Calculated properties

crystal	space group	system	lab value	theory	remark	result
Fe3Pd	Cmmm, no. 65	-	-	GGA-PBE	-	magnetic moment per atom 2.08 μ_B/atom
KRbSr2Cl6	Cmmm, no. 65	-	-	r²SCAN	doubtful	harmonic mean of the directional hole effective masses 2.065 m0
In2GaP3	P3m1	(11-20) surface, 4.1 Å film	-	GGA-PBEsol	-	ionization energy 5.48 eV
Zn2STe	P3m1, no. 156	-	-	vdW-DF2	-	volume 27.4 Å³/atom
InAlGa4As6	P3m1, no. 156	-	-	HSE	-	calculated band gap 1.10 eV
AgSe	-	(110) film, about 10 Å thick, with Te for the outermost Se	-	GGA-PBE	-	mean NN distance 2.595 Å; vertical distance between the top and bottom atoms 9.367 Å; minimum distance d_min from a substitution site to any atom in the rest of the slab 2.697 Å
AlInN2	R3m, no. 160	(11-20) surface, 4.9 Å thick film	Al0.5In0.5N (alloy, wurtzite, P63mc): optical gap = 2.56 eV (film, sputtered on sapphire, degenerate n-type 10^20-10^21 cm-3, Burstein-Moss shifted)	HSE06@PBE	-	calculated band gap 1.56 eV
Hg5STe4	Imm2, no. 44	(100) surface, 6.8 Å thick film	-	PET-OMAD-S (machine-learned potential)	-	specific surface energy 0.17 J m⁻²
InAl2PAs2	I-4m2, no. 119	(100) surface, 8.1 Å thick film	-	DFT-LDA	-	electron affinity χ 4.44 eV
Hf3ZrO8	Amm2, no. 38	-	-	GGA-PBE	-	lattice constant a 3.598 Å; lattice parameter b 7.193 Å; c lattice constant 10.48 Å
B2 CoAl	Pm-3m	(110) surface, 14.1 Å film	-	GGA-PBE	-	mean NN distance 2.441 Å; slab thickness between the outermost nuclei 12.31 Å; shortest interatomic distance 2.396 Å
AuAg3	Pmmn, no. 59	(001) surface, 5.0 Å thick film	-	GGA-PBEsol	doubtful: the k-mesh, or the interpolation on it, may be too coarse	density of states N(E) averaged over approximately EF ± 0.2 eV 0.295 states/eV per atom
antimony triselenide	-	free-standing 2D crystal	-	GGA-PBE	-	lattice constant a 4.062 Å; lattice parameter b 7.041 Å; mean NN distance 2.853 Å; vertical distance between the top and bottom atoms 6.899 Å; average distance from Se to its 3 nearest neighbors 2.881 Å
zinc-blende SiGe	-	(110) surface, hydrogen-terminated film, 15.7 Å thick	-	GGA-PBEsol	-	electron affinity χ 3.62 eV
HfNbCN	R3m, no. 160	(11-20) surface, 7.9 Å thick film	-	r2SCAN+rVV10	-	work function φ 3.39 eV
BiSb3SeTe5	Cm, no. 8	-	-	PBE+D3(BJ)	-	calculated energy gap between occupied and unoccupied states 0.116 eV
GeBi2Te4	R-3m	Ga substituting for Ge, 1 in 4	undoped GeBi2Te4 (R-3m): band gap = 0.18 eV	rev-vdW-DF2	-	calculated largest energy gap near the Fermi level 0.454 eV; calculated energy gap between occupied and unoccupied states 0.000 eV
palladium	-	(001) surface, 7.8 Å thick film	Pd (fcc, Fm-3m): mean surface energy = 2.1 J/m²	DFT-LDA	doubtful: it includes the strain energy of another functional's geometry	specific surface energy 2.17 J m⁻²
Pd2GeSi	Pmn21	(100) surface, 7.0 Å film	-	revPBE	-	work function φ 4.28 eV
B2 LiMg	Pm-3m, no. 221	-	-	DFT-LDA	-	ΘD (elastic) 459.4 K
alpha-germanium selenide	Pnma, no. 62	free-standing 2D crystal, 3-layer-thick film	GeSe (Pnma): electron affinity = 4.27 eV (ionisation energy less the band gap)	HSE06@PBE	-	electron affinity χ 3.49 eV
10H-lead(II) iodide	-	free-standing 2D crystal, 3-layer-thick film	-	PBE+D3	-	ionization energy 6.26 eV
ThCd3	P63/mmc	-	-	PET-MAD-S 1.6 (machine-learned potential)	-	volume 24.7 Å³/atom
3R-niobium diselenide	R3m, no. 160	-	-	GGA-PBEsol	doubtful: it includes the strain energy of another functional's geometry	formation energy from the elements -0.89 eV per atom